At the DFT (PBEsol) level, NbTaLi2O6 (#148) (biaxially strained by +3% in the (0001) plane) shows a volume per atom of 11 A^3/atom.
According to PET-MAD-S 1.6 (machine-learned potential), Ga3AgLa (#119) has a modulus of rigidity (Hill average) of 37.22 GPa, a Hill Young's modulus E_H of 95.90 GPa, a stiffness matrix element C11 of 124.2 GPa, a stiffness matrix element C12 of 43.34 GPa, a stiffness matrix element C13 of 56.63 GPa and a stiffness matrix element C33 of 118.7 GPa.
At the DFT (PBEsol) level, an atomically thin sheet of ReMoS4 (ε_biax = +1.6% in plane) shows a vacuum work function of 4.4 eV.
According to Stillinger-Weber (force field), 10H-ZnS (biaxially strained by +0.8% in the (0001) plane) has a volume per atom of 20 A^3/atom. Experiment gives unstrained ZnS (10-layer polytype, P63mc) a volume of 19.76 Å³/atom (diffraction).
According to DFT (PBE), tetragonal ZnF2 ([001], [100] shear strain component = +0.75%) (remark: without LO-TO splitting) has a highest optical phonon frequency at Γ of 480 1/cm. When unstrained ZnF2 (rutile, P42/mnm) is measured, the highest zone-centre phonon is 522 cm⁻¹ (B2g Raman).
At the DFT-LDA level, Mn2Ca3O7 (#63) shows a theoretical band gap of 0.3 eV. As measured, Mn2Ca3O7 (Cmc21) has a band gap of 1.29 eV (polycrystal, 295 K, diffuse reflectance).
According to optB88-vdW, W4SeS7 (#8) (biaxially strained by -2% in the (100) plane) has a theoretical direct gap E_g,dir of 1.413 eV.
At the r2SCAN+SOC level, NiAs-type CuSn (#194) (uniaxial [0001] strain of -4.5%, laterally clamped) (remark: doubtful) shows an energy relative to the unstrained structure of 22.29 meV per atom.